Simulation summary

According to PET-MAD-S 1.6 (machine-learned potential), TiSiC2 (space group Pmm2) (remark: doubtful: it includes the strain energy of another functional's geometry) has a ΔEf of 0.30 eV atom⁻¹.

At the DFT-PBE level, SnSi4C5 (space group R3m, #160) (uniaxial strain ∥ [0001]: +0.8%) shows a harmonic mean of the directional hole effective masses of 0.602 m_0, a strain-induced change in total energy of 1.031 meV/atom and a longitudinal stress in uniaxial tension (+) or compression (−) of 3.645 GPa.

At the DFT-r2SCAN level, Sr2ZrRuO6 (space group P4/mbm) shows a computed bandgap energy of 0.00 eV.

According to GFN1-xTB (tight binding), cooperite (platinous sulfide) (ε_biax = +1% in the (100) plane) has a strain-induced change in total energy of 1.700 meV/atom and a direction-averaged in-plane stress σip (positive for tension) of 1.417 GPa.

At the DFT-PBEsol level, LiPtGa2 (space group Fm-3m, #225) shows a V/N of 14.1 A^3/atom. When LiPtGa2 (Fm-3m) is measured, the volume is 13.87 Å³/atom (diffraction).

At the PBE+U level, Ni3Al2O6 (space group Pnnm, #58) shows a computed k-mesh bandgap (can be wider than the actual bandgap, values under 0.1 eV given as 0) of 2.47 eV.

According to GLLB-SC, ScGa2AlO6 (space group R3, #146) (uniaxial strain ∥ [0001]: +1.2%) (remark: doubtful) has a harmonic mean of the directional hole effective masses of 2.599 m_0.

At the DFT-PBE level, Nb4CrN5 (space group C2/m, #12) shows a density of states N(E) averaged over approximately EF ± 0.2 eV of 0.498 states/eV per atom, a spin polarisation near the Fermi level of 6.67 % and a maximum spin magnetic moment on a single atom of 2.038 Bohr magnetons.

At the PET-OMat-S (machine-learned potential) level, cubic germanium(II) telluride (space group Fm-3m, #225) shows a Hill shear modulus of 28.86 GPa, a Young's modulus E in the Hill approximation of 68.22 GPa, a C11 of 119.1 GPa, a C12 of -5.89 GPa, a C44 of 16.19 GPa and a Hill-averaged Poisson ratio of 0.182. In experiments on GeTe (R3m), the shear modulus is 20 GPa (resonant ultrasound spectroscopy at room temperature), the Young's modulus is 50.9 GPa (resonant ultrasound spectroscopy at room temperature) and the Poisson's ratio is 0.27 (resonant ultrasound spectroscopy at room temperature).

At the CHGNet 0.3.0 (machine-learned potential) level, HfZr2N3 (space group P-3m1, #164) (uniaxial strain ∥ [0001]: +1.5%) shows a strain-induced change in total energy of 1.023 meV/atom and a longitudinal stress in uniaxial tension (+) or compression (−) of 1.730 GPa.

At the DFT-PBE level, ScInGaN3 (space group C2/c) shows a lattice parameter a of 5.454 angstrom, a lattice parameter b of 9.690 angstrom, a unit-cell parameter c of 5.492 angstrom, a calculated density of 6.529 g/cc, an avg. NN distance rNN of 2.185 angstrom and a β (conventional cell) of 107.9 °.

According to PBE+D3(BJ), BiSb7Te12 (space group R3m, #160) (ε_biax = +1% in the (0001) plane) has a V/N of 32.0 A^3/atom.

According to DFT-PBE, Sc4InGaN6 (space group C2/m) has a lattice parameter a of 16.43 angstrom, a lattice parameter b of 3.210 angstrom, a unit-cell parameter c of 5.567 angstrom, a calculated density of 5.389 g/cc, an avg. NN distance rNN of 2.227 angstrom and a β (conventional cell) of 109.8 °.

At the Stillinger-Weber (force field) level, Zn2Hg2S3Se (space group R3m, #160) shows a C44 of 24.94 GPa, a Hill-averaged Poisson ratio of 0.340, a vL (polycrystal) of 4.275 km s⁻¹, a polycrystalline transverse sound velocity of 2.107 km s⁻¹ and a θD^el of 247.2 K.

At the SevenNet-0 (machine-learned potential) level, FePtNi2 (space group R-3m, #166) shows a ΔEf of 0.05 eV atom⁻¹.

At the DFT-PBEsol level, Rh2Ni3Al10 (space group P4/mmm, #123) (ε_biax = +1.5% in the (001) plane) shows a density of states N(E) averaged over approximately EF ± 0.4 eV of 0.410 states/eV per atom, a strain-induced change in total energy of 4.851 meV/atom and a direction-averaged in-plane stress σip (positive for tension) of 3.388 GPa.

According to DFT-PBEsol, C15 ScAl2 (space group Fd-3m, #227) (+4.5% biaxial strain in (001), no Poisson relaxation) has an avg. NN distance rNN of 2.863 angstrom, a shortest bond length from Sc to its first coordination sphere of 3.147 angstrom and a distance from Sc to its farthest first-shell neighbor of 3.358 angstrom.

At the DFT-PBE level, Y2ScAlN4 (space group R-3m, #166) (+1.5% biaxial strain in (10-10), no Poisson relaxation) shows an avg. NN distance rNN of 2.286 angstrom, a shortest bond length from Al to its first coordination sphere of 2.193 angstrom and a distance from Al to its farthest first-shell neighbor of 2.241 angstrom.

According to DFT (LDA), SrPbTiSnO6 (space group Pmm2, #25) (constrained to the BaSrTiSnO6 lattice) has a lowest q = 0 optical phonon frequency ν_opt (minus sign if imaginary) of -47.86 1/cm.

According to MACE-MPA-0 (machine-learned potential), PdAu (space group Pm-3m, #221) (constrained to the PdCu lattice) (remark: without LO-TO splitting) has a highest phonon wavenumber at q = 0 (without LO–TO splitting) of 245 1/cm.

According to DFT-r2SCAN, Ga5NSb4 (space group P4/mmm, #123) (remark: doubtful) has a density of states N(E) averaged over approximately EF ± 0.2 eV of 0.411 states/eV per atom.

According to DFT-PBEsol, HfMnGe (space group P-62m, #189) (uniaxial strain ∥ [0001]: +1.5%) (remark: doubtful) has a net magnetization of 0.67 μB/atom.

At the DFT-r2SCAN level, zinc silicon nitride (space group R-3m, #166) shows a computed minimum direct energy gap of 3.425 eV.

According to PBE+rVV10L, In2NP (space group P-6m2) (remark: doubtful) has a density of states N(E) averaged over approximately EF ± 0.2 eV of 0.188 states/eV per atom.